Computed values

Hg4SSe3 [P3m1, #156], under biaxial strain of -2.4% in the (0001) plane by AM05 -> cell volume per atom 27.2 Å³/atom
Al3InN4 [I4/mmm, #139], uniaxially strained by -1.2% along [001] by DFT-LDA -> computed Eg 2.20 eV
ZnO by TPSS -> direction-averaged hole mass mh (harmonic mean) 0.419 m_e; vs experiment: hole mass = 0.59 m_e (overall value)
Pd5GaAs [P4/mmm, #123], uniaxially strained by -0.5% along [110] by GGA-PBEsol -> near-Fermi-level density of states (DOS, window half-width ≈ 0.2 eV) 0.123 states/eV per atom, strain energy 0.272 meV atom⁻¹, applied uniaxial stress (σ > 0 for tension) -1.075 GPa
orthorhombic ZnSiN2 [Pna21, #33] by GGA-PBEsol -> electron effective mass m* 0.33 m_e
GaAsP2Se6 [P21] by GGA-PBE (remark: doubtful: it includes the strain energy of another functional's geometry) -> formation enthalpy -0.07 eV/atom
HfTiSi4 [P2/c, #13] by BLYP -> near-Fermi-level density of states (DOS, window half-width ≈ 0.4 eV) 0.343 states/eV per atom
PbSi3Ge4 [P3m1] by GGA-PBE -> near-Fermi-level density of states (DOS, window half-width ≈ 0.2 eV) 0.155 states/eV per atom
Cd2Si2Sb3I3 [Cm, #8] by DFT-LDA -> formation enthalpy -0.17 eV/atom
ScNbCS [R3m, #160] by PET-OMAD-S (machine-learned potential) -> bulk modulus B0 158 GPa
CaCO3 [Pnma] by GGA-PBE -> unit-cell parameter a 6.668 Å, unit-cell parameter b 8.506 Å, lattice constant c 4.535 Å, mass per unit volume 2.585 g cm⁻³, average nearest-neighbor distance 1.512 Å; vs experiment: a = 4.96, b = 7.964, c = 5.742 Å (aragonite, single crystal, 300 K, Pmcn setting, single-crystal XRD, on the paper's own axes), density = 2.94 g/cm³ (orthorhombic, single crystal)
C15 SrPd2 by RPBE (remark: without LO-TO splitting) -> highest optical phonon frequency at Γ 185 cm^-1
rock-salt ScP [Fm-3m] by PET-MAD-S 1.6 (machine-learned potential) -> cell volume per atom 18.9 Å³/atom; vs experiment: volume = 18.74 Å³/atom (diffraction)
TaMnRhAl [F-43m, #216], fixed TaMnCoAl cell by GGA-PBE -> average nearest-neighbor distance 2.572 Å, average distance from the Rh site to its 8 nearest neighbors 2.572 Å
ZrTa3Nb4N8 [P3m1, #156], pressurized to 9 GPa by MS2 -> computed Eg 0.00 eV
Ba3ZrSn2O9 [Cmmm, #65] by GGA-PBE -> formation enthalpy -2.56 eV/atom
CoGaAl [F-43m] by GGA-PBEsol -> elastic stiffness coefficient c44 48.22 GPa, isotropic Poisson ratio (VRH) 0.335, longitudinal sound speed in the polycrystalline material 5.759 km s⁻¹, shear sound speed (polycrystalline) 2.868 km s⁻¹, Debye temperature derived from elastic moduli 390.7 K
TaAsCl [R3m], +2.4% shear strain between [1-100] and [0001] by PBE+D3(BJ) -> average nearest-neighbor distance 2.578 Å, shortest Cl nearest-neighbour distance 2.509 Å, maximum distance from Cl to its first-shell neighbors 2.512 Å
Pd2NiGe2Si [P-4m2] by SevenNet-l3i5 (machine-learned potential) -> cell volume per atom 15.2 Å³/atom
CdHfSb2 [P3m1, #156] by MACE-MPA-0 (machine-learned potential) -> lowest optical-branch frequency at the BZ center (negative for an imaginary mode) 32.45 cm^-1
PtGeO2 [P4mm, #99] by r2SCAN meta-GGA (remark: doubtful) -> electron effective mass m* 0.42 m_e
Ag3BiSe3 [R3c, #161] by AM05 (remark: doubtful: it includes the strain energy of another functional's geometry) -> formation enthalpy -0.11 eV/atom
Cu, uniaxially strained by +1.6% along [110] by r2SCAN meta-GGA -> cell volume per atom 11.6 Å³/atom; vs experiment: unstrained Cu (Fm-3m): volume = 11.49 Å³/atom (180 K, diffraction)
AlN, fixed GaN cell by r2SCAN+D4 -> lowest optical-branch frequency at the BZ center (negative for an imaginary mode) 246.4 cm^-1, ⟨ε∞⟩ 4.346, n_avg (long-wavelength limit, mean over directions) 2.085, linear birefringence (e-ray index minus o-ray index) 0.053; vs experiment: unstrained AlN (P63mc): electronic permittivity = 4.6, refractive index = 2.15 (infrared)
In6P3As2Sb [P3m1, #156] by PET-OMAD-S (machine-learned potential) -> formation enthalpy -0.15 eV/atom
InAlPAs [Pmm2], +2.4% biaxial strain in the (001) plane by GGA-PBE -> cell volume per atom 25.4 Å³/atom
ThNi4Al8 [I4/mmm] by GGA-PBEsol -> lowest optical-branch frequency at the BZ center (negative for an imaginary mode) 94.31 cm^-1
Pb2TiSnO6 [P4/mmm, #123] by GGA-PBEsol -> lowest optical-branch frequency at the BZ center (negative for an imaginary mode) -169.9 cm^-1, ⟨ε∞⟩ 7.219
ReMoO6 [P4212] by r2SCAN+rVV10 -> near-Fermi-level density of states (DOS, window half-width ≈ 0.4 eV) 0.162 states/eV per atom
Nb2O5 [P2/m, #10] by GGA-PBEsol -> ΔE (vs. I4/mmm phase) -143.5 meV atom⁻¹
MoTe2, 2D slab, uniaxial strain of +4.5% in the sheet plane, transverse to the shortest primitive vector by DFT-LDA -> valence band maximum below the vacuum level 5.15 eV
NbTiSi4 [C2/m, #12], +1.5% (001) biaxial strain, out-of-plane dimension fixed by GGA-PBEsol -> near-Fermi-level density of states (DOS, window half-width ≈ 0.4 eV) 0.418 states/eV per atom, strain energy 6.689 meV atom⁻¹, direction-averaged in-plane stress σip (positive for tension) 4.489 GPa